First-principles data

In experiments on CdSe (P63mc), the thermal conductivity is 7.498 W/(m K) (295 K, photopyroelectric diffusivity and effusivity). DFT (PBEsol) predicts that zinc-blende CdSe (F-43m) has an isotropic average of the lattice thermal conductivity tensor at room temperature of 9.274 W/m-K and a lattice thermal conductivity (κ_xx + κ_yy + κ_zz)/3 at room temperature with one isotope per element of 9.615 W/m-K.
PET-OMat-S (machine-learned potential) predicts that Pd2NbP2 (P-3m1) has a softest optical mode frequency at q = 0 (negative if unstable) of 114.2 cm-1.
r2SCAN meta-GGA predicts that YSi2TaO8 (I-4m2) (remark: without LO-TO splitting) has a maximum zone-center phonon frequency (no LO-TO splitting) of 1070 cm-1.
r²SCAN+SOC predicts that Nb3Ru4Ag (I4/mmm) has an E_form of -0.19 eV/atom.
DFT (PBEsol) predicts that GaCuBa (P4/nmm) has an E_form of -0.25 eV/atom.
DFT-LDA predicts that CoMn3 (Pm-3m) (in the unit cell of Mn3Ir) has a total magnetic moment per atom of 0.00 Bohr magnetons per atom.
r2SCAN meta-GGA gives AgSO4 (P-1) (-1.5% biaxial strain in the (010) plane) a softest optical mode frequency at q = 0 (negative if unstable) of 67.69 cm-1.
r2SCAN meta-GGA gives Mg3Ir2RhSn3 (P-62m) an atomic volume of 17.9 A^3/atom.
DFT (PBEsol) predicts that Ag3Na3Sb2 (R-3m) has an atomic volume of 25.0 A^3/atom.
HSE06 hybrid DFT predicts that ZrCa6S8 (Fm-3m) (remark: without LO-TO splitting) has a maximum zone-center phonon frequency (no LO-TO splitting) of 308 cm-1.
DFT (PBEsol) predicts that Ga3InSb2As2 (R3m) has a near-Fermi-level density of states (DOS, window half-width ≈ 0.2 eV) of 0.035 states/eV per atom, a Hill shear modulus of 31.02 GPa, a polycrystalline Young's modulus (Hill) of 78.49 GPa, an elastic stiffness constant C11 of 101.6 GPa, an elastic stiffness constant C12 of 35.15 GPa and an elastic stiffness constant C13 of 28.87 GPa.
DFT-LDA gives chalcopyrite zinc tin arsenide (I-42d) ((001) plane strained biaxially by +1%, remaining dimensions unchanged) an elastic strain energy of 2.079 meV atom⁻¹ and a mean in-plane normal stress in the tension-positive convention of 1.356 GPa.